Cl5KPb2 [P21/c] by r2SCAN+rVV10 → volume 26.9 Å³ per atom; vs experiment: volume = 27.44 Å³/atom (diffraction)
H5LaRu [Immm] by r2SCAN meta-GGA → formation energy -0.45 eV per atom
BaBi2Na4Te [P4/mmm] by r2SCAN+rVV10 → magnetic moment 0.00 μB per atom
Ca6Cl6HgI6S [R-3], temperature: 300 by Boltzmann equation in PET-MAD, on a structure that the potential relaxed and DFT didn't → share of the lattice thermal conductivity that is tunnelling between modes at 300 K by the Boltzmann equation in a learned potential 36 %, share of the heat-carrying phonons' scattering that is by four-phonon collisions at 300 K by the Boltzmann equation in a learned potential 10 %, free path beyond which half of the heat is carried at 300 K by the Boltzmann equation in a learned potential 14.2 nm